Computed values

At the r2SCAN meta-GGA level, B2 CaCd (space group Pm-3m) shows an energy of formation of -0.38 eV/atom.
According to r2SCAN meta-GGA, Mn7Ni9 (space group No. 139) has a shear modulus of 91 GPa and a Young's modulus of 229 GPa.
According to r2SCAN meta-GGA, Fe3ZnC (space group No. 166) has a shear modulus of 93 GPa and a Young's modulus of 233 GPa.
According to r2SCAN meta-GGA, BaMg5Sn2 (space group No. 71) has a volume of 27.4 Å³/atom.
According to r2SCAN's bands fitted to HSE06's (with spin-orbit coupling), Mg2HgZn2Se5 (space group No. 119) has a band gap of the bands used, in HSE06 with spin-orbit coupling of 1.81 eV.
At the r2SCAN meta-GGA level, a (211)-oriented A15 V3Sb surface shows a work function of 4.04 eV.
According to r2SCAN meta-GGA, the (100) surface of MnGe2Se4 (space group Pnma) has an ionization energy of 4.99 eV.
According to HSE06 hybrid DFT, BaSn2P2 (space group No. 166) has a calculated band gap of 0.22 eV.
According to r2SCAN meta-GGA, Ti3ZnN (space group Cmcm) has a resistivity at 300 K of a square wire 8 nm wide in r2SCAN, with any correction for spin-orbit coupling of 28.9 μΩ cm, a Drude lifetime of the electrons at 300 K in r2SCAN, with any correction for spin-orbit coupling of 10.5 fs, a phonon-limited resistivity at 77 K by Ziman's formula in r2SCAN, with any correction for spin-orbit coupling of 4.48 μΩ cm, a plasma energy in r2SCAN, with any correction for spin-orbit coupling of 3.25 eV, a rise of the phonon-limited resistivity with temperature at 300 K in r2SCAN, with any correction for spin-orbit coupling of 0.401 % per K and a ratio of the highest to the lowest resistivity by direction in r2SCAN, with any correction for spin-orbit coupling of 6.02.
At the r2SCAN meta-GGA level, LuNi5 (space group No. 191) shows a net moment of 0.33 μB/atom.
According to r2SCAN meta-GGA, CaAl2Si2 (space group P-3m1) has a net moment of 0.00 μB/atom.
According to r2SCAN meta-GGA, Cu3ScS3 (space group No. 148) has a density of 4.85 g/cm³, an energy above competing phases of 10 meV/atom and a cohesive energy of 4.45 eV/atom.
As measured, Al0.5In0.5P (alloy, F-43m) has a smallest direct gap of 2.69 eV (film, 5 K). According to G₀W₀@r2SCAN, InAlP2 (space group No. 115) has an electrons' onset of fast impact ionisation by G0W0 of 5.81 eV, a calculated band gap by G0W0, as the ionisation rates use it of 2.46 eV, a holes' onset of fast impact ionisation by G0W0 of 5.2 eV and a lifetime of electrons 15 eV above the conduction bottom by G0W0 of 0.47 fs.
According to r2SCAN, with independent particles, Ta3AlC2 MAX phase has a film's extinction coefficient k at 365 nm of 2.89 and a film's refractive index n at 365 nm of 2.88.
At the G0W0 with spin-orbit coupling level, Ga3AlP4 (space group No. 121) shows a calculated band gap of 2.44 eV.
According to isotropic Eliashberg theory in r2SCAN, LiSc4Al3 (space group No. 229) (spin-orbit: if heavy) has a superconducting temperature by isotropic Eliashberg theory of 0.0 K.
At the HSE06 hybrid DFT level, Ag2CdSiS4 (space group No. 82) (temperature: 300) shows a lattice thermal conductivity in its best direction at 300 K by the Boltzmann equation in HSE06 of 0.80 W/(m K), a mean lattice thermal conductivity with one isotope of each element at 300 K by the Boltzmann equation in HSE06 of 0.77 W/(m K), a share of the heat-carrying phonons' scattering that is by four-phonon collisions at 300 K by the Boltzmann equation in HSE06 of 29.0 %, a free path beyond which half of the heat is carried at 300 K by the Boltzmann equation in HSE06 of 21.8 nm, a lattice thermal conductivity along a at 300 K by the Boltzmann equation in HSE06 of 0.80 W/(m K) and a lattice thermal conductivity along b at 300 K by the Boltzmann equation in HSE06 of 0.80 W/(m K).
According to r2SCAN+U, a (001)-oriented AlCrO3 surface (space group No. 15) has a surface energy of 1.67 J/m2.
At the Boltzmann equation in r2SCAN level, zinc carbodiimide (space group No. 122) shows a share of the lattice thermal conductivity that is tunnelling between modes at 300 K by the Boltzmann equation in r2SCAN of 7.16 %, a ratio of the best direction's lattice thermal conductivity to the worst's at 300 K by the Boltzmann equation in r2SCAN of 1.21, a lattice thermal conductivity in its worst direction at 300 K by the Boltzmann equation in r2SCAN of 6.07 W/(m K), a mean width of the phonons, as a share of their frequency, at 300 K by the Boltzmann equation in r2SCAN of 2.34 % and a mean lattice thermal conductivity in r2SCAN at 300 K of 6.51 W/(m K).
According to r2SCAN meta-GGA, Ca5Al2Bi6 (space group Pbam) has a root-mean-square Fermi velocity of 4.23 10⁵ m/s, a plasma frequency along a of 2.05 eV, a plasma frequency along b of 0.83 eV and a plasma frequency along c of 1.81 eV.
According to r2SCAN+D4, CuAlGeS4 (space group I-4) has a net moment of 0.00 μB/atom.
According to r2SCAN meta-GGA, a (123)-oriented Y3Pd2Zn9 surface (space group No. 71) has a work function of 3.92 eV.
At the r2SCAN meta-GGA level, a (001)-oriented KMgAs surface (space group No. 129) shows a surface energy of 0.17 J/m2.
According to HSE06 hybrid DFT, Ga2GeO5 (space group P21/c) has a calculated band gap of 4.52 eV.
At the r2SCAN meta-GGA level, Sc5Ru (space group No. 12) shows a density of 4.06 g/cm³, an energy above competing phases of 33 meV/atom, a cohesive energy of 4.63 eV/atom and a states at Fermi level of 0.77 per eV per atom.
At the r2SCAN meta-GGA level, ZnInGaTe4 (space group No. 82) shows a lowest frequency by r2SCAN among the optical phonons at the zone's centre and the waves that double the cell of 32 cm⁻¹.
At the Boltzmann equation in r2SCAN level, TiSn2O6 (space group P42/mnm) shows a share of the lattice thermal conductivity that is tunnelling between modes at 300 K by the Boltzmann equation in r2SCAN of 2.85 %, a ratio of the best direction's lattice thermal conductivity to the worst's at 300 K by the Boltzmann equation in r2SCAN of 1.20, a lattice thermal conductivity in r2SCAN at 300 K in the worst direction of 17.6 W/(m K), a mean width of the phonons, as a share of their frequency, at 300 K by the Boltzmann equation in r2SCAN of 1.43 % and a mean lattice thermal conductivity at 300 K by the Boltzmann equation in r2SCAN of 18.81 W/(m K).
At the r2SCAN meta-GGA level, YRe2SiC (space group No. 12) shows a density of 10.72 g/cm³, an energy above competing phases of -30 meV/atom, a cohesive energy of 6.84 eV/atom and a states at Fermi level of 0.41 per eV per atom.
At the r2SCAN meta-GGA level, ThCr2Si2-type PrNi2As2 shows a ratio of the second-greatest to the greatest of the three principal plasma energies of 0.84, a share of sunlight that a flat surface absorbs of 45 %, a transmittance of daylight through a film 10 nm thick of 36 %, a plasmonic quality −ε1/ε2 at 633 nm of 0.19, a reflectance at 633 nm of 56 % and a contrast of the reflectance between polarisations at 633 nm of 20 points.
According to r2SCAN+rVV10, antiperovskite La3InO (space group Pm-3m) has a net moment of 0.00 μB/atom.
According to r2SCAN meta-GGA, CaMgHg (space group No. 62) has a calculated band gap of 0.00 eV.
Measurements on MgO (Fm-3m) find a band gap of 7.8 eV (direct) and a density of 3.56 g/cm³ (periclase). At the HSE06 hybrid DFT level, MgO (space group Fm-3m) shows a calculated least direct gap of 6.56 eV, a density of 3.61 g/cm³ and an energy above competing phases of -1504 meV/atom.